Simulation summary

With DFT-PBEsol, we obtain for Nd₃CuSi₃ [Imm2, orthorhombic] a bulk modulus K of 84 GPa.
With r²SCAN+D4, we obtain for Bi(N₃)₃ [P-1, triclinic] a bulk modulus K of 22 GPa.
Calculations on Ba₄Sn₉Bi₃ [R3m, rhombohedral] with r²SCAN+rVV10 yield a bulk modulus K of 34 GPa.
With r²SCAN+rVV10, we obtain for Cu₂SiSeS₂ [Imm2, orthorhombic] a bulk modulus K of 86 GPa.
Calculations on Hf₃AsN [Cmcm, orthorhombic] with DFT (r2SCAN) yield a bulk modulus K of 183 GPa.
With r²SCAN+rVV10, we obtain for magnetoplumbite-type SrGa₁₂O₁₉ a bulk modulus K of 203 GPa.
Calculations on MgZr₄C₃ [R-3m, rhombohedral] with DFT (r2SCAN) yield a bulk modulus K of 124 GPa.
With DFT (r2SCAN), we obtain for TbMn₄Si₂ [Cmmm, orthorhombic] a bulk modulus K of 97 GPa.
With DFT (r2SCAN), we obtain for half-Heusler TiNiSn [F-43m] a bulk modulus K of 137 GPa. As measured, it has a bulk modulus of 124.9 GPa.
With DFT (r2SCAN), we obtain for Ti₂GeC MAX phase a bulk modulus K of 166 GPa. When it is measured, the bulk modulus is 211 GPa (MAX phase).
With DFT (r2SCAN), we obtain for ordered Ba₀.₈Sr₀.₂O [R-3m, rhombohedral] a bulk modulus K of 79 GPa.
Calculations on Mn₇Fe [Im-3m, cubic] with DFT (r2SCAN) yield a bulk modulus K of 92 GPa.
With r²SCAN+rVV10, we obtain for arsenopyrite-type RuSbTe [P2₁/c, monoclinic] a bulk modulus K of 123 GPa.
Calculations on Rb4Hf3S14 [C2/c] with r²SCAN+rVV10 yield a bulk modulus K of 23 GPa.
With DFT (r2SCAN), we obtain for Ni₂BeSi [Fm-3m, cubic] a bulk modulus K of 218 GPa.
Calculations on Y4Ni3Al16 [P4/mmm] with DFT (r2SCAN) yield a bulk modulus K of 97 GPa.